PBEsol gives tetragonal La2AuO2 in I4/mmm (at the lattice parameters of Y2AuO2) a phonon-induced electrical resistivity parallel to the basal plane at room temperature of 10.27 uOhm cm, an e-ph resistivity at room temperature (I ∥ c) of 235.0 uOhm cm, an e-ph coupling constant of 0.188 and an electron MFP at room temperature of 18.17 nm. HSE06 gives WRu4Al3 in I4/mmm (-2.25% uniaxial strain along [100], other dimensions held) a min. optical phonon freq. at Γ (imag. as negative) of 148.6 cm^-1. MS-PBEl gives monoclinic TaNbMoP3 in Cm an electronic density of states near the Fermi level (within about 0.2 eV) of 0.373 states/eV per atom. MACE-MPA-0 (machine-learned potential) gives rhombohedral TiNb2C2 in R-3m a K_0 of 271 GPa. PET-MAD-S 1.6+D3(BJ) (machine-learned potential) gives HfSn2S5Se in Cm a min. optical phonon freq. at Γ (imag. as negative) of 48.40 cm^-1. r2SCAN predicts that BaNbO3 in Cmmm (on the lattice of SrNbO3) has a calculated band gap E_g of 0.00 eV. Measurements on Cu2SiS3 (Cc) find a band gap of 2.56 eV (powder). HSE06 predicts that monoclinic Cu2SiS3 in Cc has a calculated band gap E_g of 2.52 eV. HSE06 predicts that V5Ni in Cmmm (on the lattice of V5Pt) (remark: without LO-TO splitting) has a highest-frequency Γ mode without LO–TO splitting of 284 cm^-1. PBEsol gives tetragonal WNb2Al in P4/mmm a formation enthalpy of -0.11 eV per atom. r2SCAN+rVV10 predicts that FrMnBr3 in P63/mmc (remark: not the ground state) has an average volume per atom of 32.6 Å^3/atom. HSE06 predicts that ZrGeO4 in I41/a (+4.5% biaxial strain in the (001) plane, other dimensions held) has a calculated band gap E_g of 5.02 eV. When PrSF (P4/nmm) is measured, the optical gap is 2.6 eV (tetragonal, PbFCl type, diffuse reflectance). B1WC predicts that PrSF in P4/nmm has a calculated band gap E_g of 1.99 eV. PBEsol predicts that orthorhombic Mg2Cd3S5 in Imm2 has a highest phonon frequency at q = 0 for the cell used in the calculation of 350.4 cm^-1. mBEEF predicts that BeCd3SeTe3 in Amm2 has a formation enthalpy of -0.53 eV per atom. PET-OMat-S (machine-learned potential) predicts that tetragonal TaZr3CN3 in P4mm has a K_0 of 249 GPa. SCAN gives CaAgInSi2 in I-4m2 (remark: doubtful) an electronic density of states near the Fermi level (within about 0.2 eV) of 0.327 states/eV per atom.